DFT results

Compound	Space group	Case	Method	Remark	Result	measured
Pt2AgCu3	P4/mmm	-	EAM (force field)	doubtful: it relaxed to a cell whose proportions differ from the given one's by over 8%; without LO-TO splitting	maximum zone-center phonon frequency (no LO-TO splitting) 233 cm⁻¹	-
AlScN2	C2/m	-1.5% biaxial strain in the (100) plane	r2SCAN-L	-	ΔE vs. the undeformed cell 8.598 meV/atom; mean in-plane stress (negative in compression) -8.831 GPa	-
AuZn5	P-62m	-1% biaxial strain in the (0001) plane	DFT-HSE06	-	V/N 14.9 Å^3/atom	-
zirconium molybdenum nitride (ZrMoN$_{2}$)	Pmmn	-	DFT (LDA)	-	electronic DOS in a window of about ±0.2 eV centered on the Fermi energy 0.542 states/eV per atom	-
LiLa$_{2}$AuO$_{2}$S$_{2}$	P$\bar{4}$m2	-	DFT-PBEsol	-	V/N 17.4 Å^3/atom	-
YInSe2	R3m	-	rVV10	-	formation energy from the elements -1.32 eV/atom	-
K4OBrI	I4mm	-	DFT-PBEsol	without LO-TO splitting	maximum zone-center phonon frequency (no LO-TO splitting) 282 cm⁻¹	-
CdFe$_{2}$SiP	I4mm	-	DFT-HSE06	-	formation energy from the elements 0.29 eV/atom	-
orthorhombic Cu$_{2}$GeSe$_{3}$	Imm2	-	PET-MAD-S 1.6 (machine-learned potential)	-	average κ$_{L}$ at room temperature 5.076 W m-1 K-1; isotropic average of the lattice thermal conductivity tensor at room temperature in the absence of isotopic disorder 5.129 W m-1 K-1	thermal conductivity 1.9 W/(m K) (polycrystal, 295 K, PPMS thermal transport)
In$_{2}$Al$_{3}$As$_{3}$P$_{2}$	Imm2	external pressure of 4 GPa	r2SCANh	-	calculated smallest valence-to-conduction band gap at the same k-point 2.072 eV	-
Ti$_{6}$Si$_{2}$P	P$\bar{6}$2m	fixed Ti$_{6}$Ga$_{2}$P cell	DFT-r2SCAN	-	⟨d$_{NN}$⟩ 2.588 angstrom; average Si-site bond length (9 nearest neighbors) 2.691 angstrom	-
ZrCu2	Cmcm	-	MACE-MPA-0 (machine-learned potential)	-	lowest optical phonon frequency at Γ (imaginary shown as negative) 57.64 cm⁻¹	-